crystal; symmetry; system; theory; cell volume per atom [Å3/atom]; experimental value
cobalt nickel silicide (Co3Ni2Si10); Immm; biaxially strained by -2% in the (001) plane; PBEsol; 12.3; -
gallium aluminum oxide (GaAl3O6); Pm; biaxially strained by +0.8% in the (001) plane; PET-OMAD-S (machine-learned potential); 9.6; -
lead cadmium sulfide (PbCdS2); P3m1; -; LDA; 24.0; -
Ru3Ir intermetallic; Imm2; biaxially strained by +0.8% in the (100) plane; PBE; 14.1; -
CsCl-type AuZn; -; under 10 GPa pressure; PET-MAD-S 1.6 (machine-learned potential); 14.5; AuZn (Pm-3m) at ambient pressure: volume 16.23 Å³/atom (diffraction)
Ni4SiGe3; Pmn21; +3% [001] uniaxial strain; r²SCAN; 13.1; -
tin cadmium sulfide (SnCdS2); P4/mmm; -; PBE; 23.1; -
HfGe3O8; Pmmm; -; MACE-MPA-0 (machine-learned potential); 10.5; -
ZrTi3Si2Ge2; Pm; biaxially strained by +0.8% in the (010) plane; MACE-MPA-0 (machine-learned potential); 16.3; -
LaH2F; P6/mmm; -2% uniaxial strain along [11-20]; WC; 16.9; -
InP; P63/mmc; -; GFN1-xTB (tight binding); 20.6; InP (F-43m): volume 25.41 Å³/atom (diffraction)
sodium lanthanum zirconium oxide (NaLaZr2O6); I-42m; -; LAK; 13.9; -
Zn4Se2STe; Pm; biaxially strained by -0.75% in the (010) plane; Stillinger-Weber (force field); 23.4; -
Mg3Se2Te; P-3m1; -; PBE; 22.7; -
HgZn7SeTe7; Pm; +1% uniaxial strain along [001]; r²SCAN; 28.8; -
GeSi3O8; C2; -; rev-vdW-DF2; 13.4; -